DFT results

Nb2AlC MAX phase by SevenNet-0 (machine-learned potential) → bulk modulus 158 GPa; vs measured: bulk modulus 165 GPa (polycrystal, ultrasonic speeds of sound)
AgCu7 in Fm-3m by DFT-r2SCAN → bulk modulus 151 GPa
MgO in Fm-3m by DFT-PBEsol → bulk modulus 158 GPa; vs measured: bulk modulus 161.6 GPa (rocksalt, single crystal, ultrasonic resonance)
Au3Bi3Te5Se in Cm by DFT-r2SCAN (remark: doubtful: the cells may differ in a second way, such as a distortion that only some of them made, so their differences needn't come from the stated change) → bulk modulus 26 GPa
Al5As4P in I-4 by GFN1-xTB (tight binding) → bulk modulus 68 GPa
K2Ca2SbBi in P4mm by PET-OMAD-S (machine-learned potential) → bulk modulus 18 GPa
Sc4ZrCd5 in P4/mmm by MACE-MPA-0 (machine-learned potential) → bulk modulus 72 GPa
fcc Ru by MACE-MPA-0 (machine-learned potential) → bulk modulus 322 GPa; vs measured: Ru (hcp, P63/mmc): bulk modulus 320.8 GPa